Sc4IrBi2 [I4/mcm] by MACE-MPA-0 (machine-learned potential) -> Voigt–Reuss–Hill shear modulus 23.45 GPa, polycrystalline Young's modulus (Hill) 60.06 GPa, elastic tensor component C11 80.18 GPa, elastic tensor component C12 46.32 GPa, elastic tensor component C13 15.48 GPa, elastic tensor component C33 96.51 GPa
ordered Cs0.5K0.5NaTe [P4mm] by LDA -> theoretical maximum gap around the Fermi energy 1.678 eV, theoretical energy gap between occupied and unoccupied states 1.678 eV
InZr3N [Cmcm] by OFR2 -> N(E) within ~0.4 eV of E_F 0.576 states/eV per atom
Ca4Cu [Pm-3m] by optB88-vdW (remark: doubtful) -> N(E) within ~0.4 eV of E_F 1.006 states/eV per atom
PdPt5Fe4 [P4/mmm], nickel substitutional on iron (Ni_Fe) (site 2 of 2), x_Ni = 12.5% by PBEsol+DMFT -> largest paramagnetic-state d-shell local moment at long times 2.777 μ_B, maximum short-time (τ = 0) d-shell moment 2.945 μ_B
SrPuO4 [R-3m], (11-20) surface, 5.8 Å film by PBEsol -> max. atomic spin moment m_s 2.675 μ_B
ordered Ga0.6Al0.4P0.2As0.8 [P1], tellurium substitutional on arsenic (Te_As) (site 4 of 4), 1-in-12 replacement by r2SCAN -> ΔE_sub 1.44 eV
ordered MoSe0.5Te1.5 [Pm], 2D sheet, 3-layer stack by r2SCAN+rVV10+SOC -> N(E) within ~0.2 eV of E_F 0.232 states/eV per atom
Bi3SbP4S4 [P1] by r2SCAN+rVV10 -> CBM effective mass 0.24 m0
Al12Mn [Im-3], niobium substitutional on manganese (Nb_Mn), 1-in-4 replacement by HSE06 -> N(E) within ~0.4 eV of E_F 0.254 states/eV per atom
Zr2Sc2N3 [C2/m], (001)-oriented surface, film thickness 5.4 Å by HSE06 -> N(E) within ~0.2 eV of E_F 0.564 states/eV per atom
SrAl2Ge2O8 [P-3], S substituting for O (2-fold site), 1 in 24 by r2SCAN -> unit-cell parameter a 5.327 angstrom, cell parameter along the c axis 7.846 angstrom, ⟨d_NN⟩ (dopant site, 2-fold coordination) 2.169 angstrom, volume change per atom 1.056 %
Ga3PAs2 [Cc], (010)-oriented surface, film thickness 17.8 Å by rSCAN -> E_vac − E_CBM 4.12 eV
CaMn2Bi2 [P21/m] by optB88-vdW (remark: not the ground state) -> N(E) within ~0.4 eV of E_F 0.717 states/eV per atom, spin polarization around the Fermi energy -19.06 %, max. atomic spin moment m_s 3.773 μ_B [observed: CaMn2Bi2 (trigonal CaAl2Si2-type, P-3m1): ordered moment 3.85 μB (for Mn, neutron diffraction)]
AlPt2Mg [I4/mmm], (100)-oriented surface, film thickness 4.1 Å by HSE06 (remark: doubtful) -> N(E) within ~0.2 eV of E_F 0.403 states/eV per atom
Sc2MgGe2 [P4/mbm], (101)-oriented surface, film thickness 12.0 Å by LDA -> N(E) within ~0.2 eV of E_F 0.476 states/eV per atom
CsGeBrI2 [P1], neutral vacancy on the cesium sublattice (V_Cs), 30-atom supercell by N12 -> theoretical maximum gap around the Fermi energy 0.626 eV, theoretical energy gap between occupied and unoccupied states 0.000 eV
SrZn2F6 [C2/m], neutral Cu interstitial, 36-atom cell, from the pure elements by PBEsol -> formation energy 3.77 eV
Al8C2S3O5 [P1] by PBEsol -> V/N 14.5 Å3/atom
C54 Al2Ru, (010)-oriented surface, film thickness 12.0 Å by TASK -> work function 4.70 eV
zincblende aluminium arsenide, (110)-oriented surface, film thickness 12.1 Å by SCAN -> theoretical E_g (direct) 1.911 eV [observed: bulk AlAs (F-43m): smallest direct gap 3.1 eV]
AlPt4Sr2Si3 [P-4m2], neutral antisite aluminum on the strontium sublattice (Al_Sr), vs. pure elements, 30 atoms/cell by PET-OMat-S (machine-learned potential) -> formation energy 2.60 eV
ordered Ga0.5Al0.5Se0.5S0.5 [P-3m1], neutral vacancy on the gallium sublattice (V_Ga), 32-atom supercell by HSE06+D3(BJ) -> theoretical energy gap between occupied and unoccupied states 0.000 eV
CuAu2 [P-62m], (10-10)-oriented surface, film thickness 19.5 Å by vdW-DF-C09 -> work function 4.90 eV